When tetragonal AlCdRh4TiZn in P4mm (+3% uniaxial strain along [001]) is calculated with PBEsol, the V/N is 14.3 A^3/atom.
We ran r2SCAN on orthorhombic ordered Ru2Si0.5Ge0.5 in Pmn21 and found that its V/N is 13.4 A^3/atom.
When triclinic C20H16Br4InS8Se8 in P-1 (at 2 GPa) is calculated with r2SCAN+D3(BJ), the V/N is 14.3 A^3/atom.
We ran PBEsol on Co3Sn2 in P4/mmm and found that its V/N is 14.0 A^3/atom.
We ran PET-OMAD-S (machine-learned potential) on L12 ZrPt3 in Pm-3m and found that its V/N is 15.9 A^3/atom. Measurements on ZrPt3 (Pm-3m) find a volume of 15.88 Å³/atom (diffraction).
When trigonal As6BiK3Se12 in P-3 (+1% uniaxial strain along [1-100]) is calculated with PBEsol, the V/N is 27.9 A^3/atom.
We ran MACE-MPA-0 (machine-learned potential) on tetragonal Fe3Ta4V in I4/mmm and found that its V/N is 14.7 A^3/atom.
We ran r2SCAN on monoclinic C3Mo2Y2 in C2/m and found that its V/N is 14.9 A^3/atom.
We ran r2SCAN on monoclinic Ir3Mo5Ni2 in Cm (at 10 GPa) and found that its V/N is 13.7 A^3/atom.
When tetragonal ordered Fe3Si0.5Ge0.5 in P4/mmm (spins alternating (100) planes) is calculated with PBEsol, the V/N is 10.8 A^3/atom.
When 1T-PdSe2 in P-3m1 (+1.2% uniaxial strain along [0001]) is calculated with LDA, the V/N is 18.8 A^3/atom. Measurements on unstrained PdSe2 (Pbca) find a volume of 21.20 Å³/atom (diffraction).
When monoclinic Br2Cl4HOs in C2/m (-1% biaxial strain in the (100) plane) is calculated with r2SCAN+D3(BJ), the V/N is 24.2 A^3/atom.
We ran rVV10 on Ga5Al3N7As in P3m1 and found that its V/N is 13.2 A^3/atom.
We ran HSE06 on Ruddlesden-Popper barium orthostannate (+2% uniaxial strain along [110]) and found that its V/N is 16.5 A^3/atom. In experiments on unstrained Ba2SnO4 (I4/mmm), the volume is 16.17 Å³/atom (diffraction).
When rhombohedral C2SiTi in R3m (R3m order with 50% unlike pairs) is calculated with r2SCAN, the V/N is 11.7 A^3/atom.
We ran PET-MAD-S 1.6 (machine-learned potential) on TlCuCdS2 in P2/c and found that its V/N is 24.9 A^3/atom.
When rhombohedral ordered AlP0.8Sb0.2 in R3m (-0.75% uniaxial strain along [0001]) is calculated with PET-OMat-S (machine-learned potential), the V/N is 22.4 A^3/atom.
We ran MACE-MPA-0 (machine-learned potential) on T′-La2CuO4 in I4/mmm (-0.8% biaxial strain in the (100) plane) and found that its V/N is 14.5 A^3/atom. Experimentally, unstrained La2CuO4 (Cmce) has a volume of 13.58 Å³/atom (diffraction).
We ran r2SCAN on tetragonal BInLi2S4 in I-4 and found that its V/N is 18.8 A^3/atom.
We ran PBEsol on MgCdZn2O4 in R3m (+2% biaxial strain in the (11-20) plane) and found that its V/N is 13.1 A^3/atom.
When orthorhombic Fe3Mn2NiPt2 in Pmm2 (at 9 GPa) is calculated with r2SCAN (remark: not the ground state), the V/N is 12.9 A^3/atom.
When rhombohedral Au2BiSe in R-3m is calculated with HISS, the V/N is 22.7 A^3/atom.
When monoclinic FeGe2ScTa in C2/m is calculated with MACE-MPA-0 (machine-learned potential), the V/N is 15.9 A^3/atom.
When AlSiO3 in P-31m (+1.5% biaxial strain in the (0001) plane) is calculated with r2SCAN-L, the V/N is 10.9 A^3/atom.
We ran MS2 on cubic GeIrMnTi in F-43m and found that its V/N is 13.2 A^3/atom.
When orthorhombic CuPo2Rb2 in Ibam (+0.5% biaxial strain in the (001) plane) is calculated with PBEsol, the V/N is 39.0 A^3/atom.
We ran r2SCAN on trigonal Li14Mn2O9 in P-3 (+3% biaxial strain in the (0001) plane) and found that its V/N is 9.6 A^3/atom.
When AuBe5-type Ni5U (+1.5% biaxial strain in the (111) plane) is calculated with PBEsol, the V/N is 12.6 A^3/atom.
We ran PET-OMat-S (machine-learned potential) on orthorhombic PdPu in Pnma and found that its V/N is 23.0 A^3/atom. As measured, it has a volume of 23.62 Å³/atom (diffraction).
We ran r2SCAN+D3(BJ) on hexagonal Se4Te2Ti3 in P-6m2 and found that its V/N is 24.5 A^3/atom.
We ran r2SCAN on cubic SnSrZn4 in F-43m and found that its V/N is 20.5 A^3/atom.
When tetragonal Al2CuNiRu2 in P4mm (at 10 GPa) is calculated with PET-OMAD-S (machine-learned potential), the V/N is 11.9 A^3/atom.